Calculated properties

- triclinic ordered HfSn$_{0.5}$Si$_{0.5}$O$_4$ (P-1, no. 2), +1% (010) biaxial strain: HSE06@PBE calculated direct band gap 4.750 eV
- tetragonal Mg$_2$GeZnO$_4$ (P4/mmm, no. 123): PBEsol N(E) within ~0.2 eV of E$_F$ 0.072 states/eV per atom
- HfZrN (Cmmm), -0.8% biaxial strain in the (100) plane: PBE total DOS at the Fermi energy 0.462 states/eV per atom, average in-plane stress (σ$_{xx}$ + σ$_{yy}$)/2 (tensile > 0) -3.333 GPa
- orthorhombic ordered AlSb$_{0.25}$As$_{0.75}$ (Pmm2, no. 25): PBEsol calculated direct band gap 0.776 eV
- rhombohedral CSi$_3$ (R-3m, no. 166): r2SCAN N(E) within ~0.2 eV of E$_F$ 0.371 states/eV per atom, average electron speed at the Fermi level 7.294 10⁵ m/s
- trigonal ordered AlSe$_{0.75}$S$_{0.25}$ (P3m1, no. 156): PBE+D3(BJ) minimum optical phonon frequency ω$_{min}$ at the Γ point (imaginary modes negative) 22.18 1/cm, average high-frequency dielectric constant 6.611, static refractive index n(0) averaged over directions 2.571, birefringence Δn (n$_e$ − n$_o$) -0.316
- cubic Mn$_3$ZnC (Pm-3m, no. 221), ferromagnetically ordered: PBEsol calculated bandgap energy 0.00 eV
- tetragonal CaNb$_2$O$_6$ (P4$_2$/mnm, no. 136): HSE06 calculated bandgap energy 3.33 eV
- tetragonal AlIn$_2$P$_2$As (I-4m2, no. 119): PBEsol formation energy per atom -0.30 eV/atom
- tetragonal Sr$_5$Si$_3$ (I4/mcm, no. 140): r2SCAN (remark: doubtful: it includes the strain energy of another functional's geometry) formation energy per atom -0.48 eV/atom; vs expt.: formation enthalpy = -350 kJ/mol, or -0.454 eV/atom (powder, 298 K, Knudsen effusion mass spectrometry and weight loss)
- monoclinic ordered Ge$_{0.2}$Si$_{0.8}$ (C2/m, no. 12): r2SCAN+SOC bulk modulus B 92 GPa
- hexagonal FeVN$_2$Br$_2$ (P-6m2, no. 187): PBEsol N(E) within ~0.2 eV of E$_F$ 0.374 states/eV per atom, spin polarization P close to the Fermi level 56.55 %, highest spin moment of any atom 3.319 μB
- vacancy-ordered double perovskite Cs$_2$ZrCl$_6$: PBE cell parameter a 10.77 Å, crystal density 3.027 g/cm3, average nearest-neighbor distance 2.781 Å; vs expt.: a = 10.41 Å (J1_1 (K2PtCl6 type)), density = 3.33 g/cm³ (cubic)
- trigonal GeBiSb$_3$Te$_7$ (P3m1, no. 156), -0.8% [1-100] uniaxial strain: rev-vdW-DF2 mean atomic volume 31.9 A^3/atom
- CdI2-type TiTe$_2$: optB88-vdW mean atomic volume 27.7 A^3/atom; vs expt.: volume = 26.76 Å³/atom (diffraction)
- cubic GeAl$_2$O$_4$ (Fd-3m, no. 227): PBE CBM effective mass 0.87 mₑ
- Cd2ZnN2 (I4/mmm), +1.5% uniaxial strain along [110], other dimensions held: PET-OMAD-S (machine-learned potential) energy relative to the unstrained structure 1.455 meV/atom, applied uniaxial stress (σ > 0 for tension) 2.123 GPa
- monoclinic GeSi$_2$N$_4$ (Pm, no. 6): PBE calculated bandgap energy 3.76 eV
- trigonal In$_2$Al$_4$PAs$_5$ (P3m1, no. 156), [1-100], [11-20] shear strain component = +5.4%: PET-OMat-S (machine-learned potential) energy relative to the unstrained structure 4.090 meV/atom, shear stress 1.186 GPa
- monoclinic ordered PdSi$_{0.5}$Ge$_{0.5}$ (P2$_1$, no. 4), -2% [010] uniaxial strain: PBE distance from Pd to its farthest first-shell neighbor 3.226 Å, avg. transverse strain ε$_T$ 1.268 %
- Pt (Im-3m): RPBE N(E) within ~0.2 eV of E$_F$ 0.953 states/eV per atom
- orthorhombic ordered Zr$_{0.25}$Ti$_{0.75}$O$_2$ (C222, no. 21), -1.2% (100) biaxial strain: PBEsol CBM effective mass 0.62 mₑ
- VSSe (P-6m2), on the lattice of MoSSe: LDA N(E) within ~0.2 eV of E$_F$ 0.839 states/eV per atom, spin polarization P close to the Fermi level -10.33 %, highest spin moment of any atom 0.506 μB
- trigonal Ga$_3$PAs$_2$ (P3m1, no. 156): HSE06@PBE calculated direct band gap 1.293 eV